Computed values

With LDA, we obtain for LaTaNbIr2 (I-4m2) a density of states within about 0.2 eV of the Fermi level of 0.654 states/eV per atom.
Calculations on CsRbLiInH6 (P3m1) with r²SCAN yield a lattice constant a of 6.207 Å, a lattice constant c of 5.134 Å, a density of 3.357 g/cm³, a mean distance to the nearest neighbour of 2.198 Å, a shortest distance from Li to its first shell of neighbours of 2.049 Å and a longest distance from Li to its first shell of neighbours of 2.054 Å.
With HSE06, we obtain for HfRuCoSi (F-43m) a density of states within about 0.2 eV of the Fermi level of 0.222 states/eV per atom, a spin polarisation near the Fermi level of 99.98 %, a shear modulus (Hill average) of 82.79 GPa, a Young's modulus (Hill average) of 218.8 GPa, an elastic constant C11 of 295.1 GPa and an elastic constant C12 of 159.1 GPa.
Calculations on Fr3CsPt2H4 (Amm2) with r²SCAN yield a formation energy of -0.35 eV per atom.
Calculations on In4As2NP (Cm) (+2% uniaxial strain parallel to [001]) with r²SCAN (remark: without LO-TO splitting) yield a highest zone-center phonon of 450 cm⁻¹.
With HSE06, we obtain for La3Zn2Al (P4/mmm) a density of states within about 0.4 eV of the Fermi level of 0.749 states/eV per atom and a highest zone-centre vibration of the computed cell of 223.5 cm⁻¹.
As measured, unstrained Pt2Si (I4/mmm) has a volume of 15.49 Å³/atom (diffraction). Calculations on diplatinum silicide (I4/mmm) (ε_biax = -2.4% in the (100) plane) with HSE12 yield a volume of 14.9 Å³ per atom.
With vdW-DF-cx, we obtain for Ag4SiGeTe6 (Cm) (remark: doubtful: it includes the strain energy of another functional's geometry) a formation energy of 0.12 eV per atom.
Calculations on B4PAsSb2 (Pmm2) with PBEsol (remark: without LO-TO splitting) yield a highest zone-center phonon of 699 cm⁻¹.
With LC-ωPBE, we obtain for Ge6SSeTe4 (P3m1) (-3% equibiaxial strain in (0001), other strain components zero) (remark: doubtful: the k-points may have missed a band edge, or a crossing of bands) a calculated smallest direct gap of 3.918 eV.
Experimentally, BiSBr (SbSI type, Pnma) has a band gap of 1.88 eV. With evGW0@r2SCAN, we obtain for bismuth sulfobromide (P21/m) a calculated band gap of 2.64 eV.
Calculations on Y2ZnGa3 (P3m1) with PET-OMAD-S (machine-learned potential) yield a bulk modulus of 74 GPa.